Crystal; Symmetry; experiment; Theory; Result
BeAl2SiN4; I-4; -; HSE06; theoretical least direct gap 4.68 eV
Si3O6At; C2/m; -; HSE06; theoretical least direct gap 2.64 eV
Sb2O5; C2/c; Sb2O5 (phase not stated): band gap 3.0 eV (anodic passive film on the metal); HSE06; "theoretical least direct gap 2.32 eV; theoretical band gap with spin-orbit coupling 2.29 eV"
AlGeTe; R-3m; -; HSE06; "theoretical least direct gap 1.26 eV; theoretical band gap with spin-orbit coupling 1.19 eV"
Cu3In9Se14; P1; -; HSE06; "theoretical least direct gap 1.57 eV; theoretical band gap with spin-orbit coupling 1.51 eV"
orthorhombic Cu8GeS6; -; density 5.28 g/cm³ (theoretical density from X-ray cell); HSEsol; "theoretical least direct gap 1.81 eV; density 5.37 g/cm³; energy above competing phases 26 meV/atom"
cubic double perovskite Sr2AlTaO6; -; -; PBE0; "theoretical least direct gap 6.04 eV; theoretical band gap with spin-orbit coupling 5.94 eV; density 6.76 g/cm³; energy above competing phases -40 meV/atom"
RbAsOF2; P212121; -; HSE06; theoretical least direct gap 5.46 eV
BeScAlTiO6; P212121; -; HSE06; theoretical least direct gap 5.17 eV
FeSbO4; Cmmm; -; r2SCAN+U; "theoretical least direct gap 2.33 eV; theoretical band gap with spin-orbit coupling 2.33 eV"
KSbTe2; R-3m; -; HSE06; theoretical least direct gap 1.66 eV
BaAc2ZnTe5; I4/mcm; -; HSE06; theoretical least direct gap 1.24 eV
Ca3HgO4; R-3; -; HSE06; theoretical least direct gap 2.74 eV
RbBeP; P63/mmc; -; HSE06; theoretical least direct gap 1.72 eV
ScInS2; R-3m; -; HSE06; theoretical least direct gap 2.18 eV
YCo3O6; C2/c; -; HSE06; theoretical least direct gap 4.26 eV
AcZrNbO6; P312; -; PBE0; "theoretical least direct gap 6.22 eV; theoretical band gap with spin-orbit coupling 6.06 eV; density 6.26 g/cm³; energy above competing phases 40 meV/atom"
BiSbS3; C2/m; -; r2SCAN+D4; theoretical least direct gap 1.55 eV
MgInAsSe; Pmm2; -; HSE06; "theoretical least direct gap 1.19 eV; density 4.41 g/cm³"
InSbS; Pbam; -; HSE06; theoretical least direct gap 1.41 eV
Rb2CdZn2GeTe6; C2/c; -; HSE06; theoretical least direct gap 1.29 eV
SOF2; P21; -; HSE06+D3; "theoretical least direct gap 7.38 eV; energy above competing phases -27 meV/atom"
Ge4Se3S; P-1; GeS0.25Se0.75 (alloy, Pnma): band gap 1.27 eV (nanostructure, diffuse reflectance); HSE06; "theoretical least direct gap 1.47 eV; theoretical band gap with spin-orbit coupling 1.46 eV"
BiFeO3; Pna21; -; r2SCAN+U; "theoretical least direct gap 2.67 eV; theoretical band gap with spin-orbit coupling 2.20 eV"
NaMgGeTe3; P-31m; -; HSE06; theoretical least direct gap 2.06 eV
BaInH5; Pna21; -; HSE06; "theoretical least direct gap 3.34 eV; density 4.27 g/cm³; energy above competing phases 109 meV/atom"
Cu3Ta7O19; P63/m; -; r2SCAN+U; "theoretical least direct gap 2.11 eV; theoretical band gap with spin-orbit coupling 1.89 eV"
SbSe2; C2/m; -; HSE06; theoretical least direct gap 1.29 eV
Rb9In4As7; P-1; -; HSE06; theoretical least direct gap 1.07 eV
CuCdAuSiTe4; Pc; -; HSE06+D3; "theoretical least direct gap 1.29 eV; energy above competing phases 29 meV/atom"
Mn3GeO8; Pm; -; HSE06; "theoretical least direct gap 3.14 eV; theoretical band gap with spin-orbit coupling 3.12 eV; density 5.08 g/cm³; energy above competing phases 15 meV/atom"
NaMo3Tc3Te3Se5; R3; -; HSE06; theoretical least direct gap 1.46 eV